Crystal & Space group & Functional & Volume [Å³/atom] & expt. \\
\hline
K3SrSi8 & P-3m1 & r2SCAN & 24.8 & - \\
Ba7Cd2Zn4Hf4O21 & Cmmm & r2SCAN & 15.0 & - \\
tetragonal AgMg$_{2}$InTe$_{4}$ & I$\bar{4}$2m, tetragonal & r2SCAN+rVV10 & 33.4 & - \\
tetragonal Zn$_{2}$P$_{2}$S & I$\bar{4}$m2, tetragonal & r2SCANh & 20.6 & - \\
orthorhombic TaV$_{2}$Si$_{6}$ & C222, orthorhombic & revTPSS & 13.1 & - \\
tetragonal MgHgCd$_{2}$S$_{4}$ & I$\bar{4}$2m, tetragonal & r2SCAN+rVV10 & 24.5 & - \\
LiYFeH6 & F-43m & r2SCAN & 8.1 & - \\
Cu2GeSiHI3 & P3m1 & HSE06+D3 & 24.2 & - \\
rhombohedral V$_{2}$Co$_{3}$Sn$_{2}$ & R3m, rhombohedral & r2SCAN & 14.5 & - \\
cubic Cu$_{3}$Ta$_{4}$O$_{12}$ & Im$\bar{3}$, cubic & r2SCAN+U & 11.4 & - \\
tetragonal LiIn$_{2}$PTe$_{2}$ & I$\bar{4}$m2, tetragonal & r2SCAN+rVV10 & 29.8 & - \\
SrPt2As2 & I4/mmm & r2SCAN & 20.6 & - \\
lithiowodginite (LiTa$_{3}$O$_{8}$) & - & r2SCAN & 11.5 & volume 11.41 Å³/atom (diffraction) \\
tetragonal Nb$_{2}$VO$_{6}$ & P4$_{2}$/mnm, tetragonal & r2SCAN+U & 11.6 & - \\
Mg2SeS & I-42d & r2SCAN & 24.4 & - \\
cubic K$_{2}$Ge$_{2}$O$_{3}$ & I2$_{1}$3, cubic & r2SCAN & 18.4 & - \\
tetragonal Mn$_{2}$FeO$_{3}$ & I$\bar{4}$m2, tetragonal & r2SCAN+U & 12.8 & - \\
K2TiTeO6 & Fm-3m & r2SCAN & 11.9 & - \\
cubic Fe$_{3}$Ni & Pm$\bar{3}$n, cubic & r2SCAN & 11.7 & - \\
BaGe2Te5 & P1 & r2SCAN+rVV10 & 34.5 & - \\
hexagonal Zn$_{4}$In$_{2}$O$_{7}$ & P6$_{3}$/mmc, hexagonal & r2SCAN+rVV10 & 12.5 & - \\
tetragonal ZrNb$_{2}$WO$_{4}$(AsO$_{4}$)$_{4}$ & P4, tetragonal & r2SCAN & 12.7 & - \\
cubic gold & P4$_{1}$32, cubic & r2SCAN & 18.1 & Au (Fm-3m): volume 16.96 Å³/atom (diffraction) \\
rhombohedral Li$_{2}$Sr$_{2}$Ca$_{2}$Ge$_{2}$Te$_{4}$Se$_{3}$ & R$\bar{3}$m, rhombohedral & r2SCAN+rVV10 & 27.5 & - \\
rhombohedral bismuth sulphide & R$\bar{3}$m, rhombohedral & HSE06+D3 & 24.8 & Bi2S3 (Pnma): volume 25.36 Å³/atom (diffraction) \\
tetragonal TiPt$_{6}$Sn & P4/mmm, tetragonal & PBEsol & 15.4 & - \\
Ba2HfTa2O6(BO3)2 & R-3 & r2SCANh & 14.0 & - \\
trigonal carborundum & P$\bar{3}$m1, trigonal & HSE06 & 10.4 & SiC (24-layer polytype, R3m): volume 10.37 Å³/atom (diffraction) \\
tetragonal SrPb$_{2}$Zn$_{3}$W$_{2}$O$_{12}$ & I4$_{1}$/acd, tetragonal & r2SCAN+U & 13.3 & - \\
MoN & Pm-3m & r2SCAN & 11.4 & MoN (P63mc): volume 10.01 Å³/atom (diffraction) \\
monoclinic ScAl$_{3}$O$_{6}$ & C2/m, monoclinic & r2SCAN & 14.7 & - \\
orthorhombic calcium monocarbide & Cmcm, orthorhombic & r2SCAN & 22.5 & - \\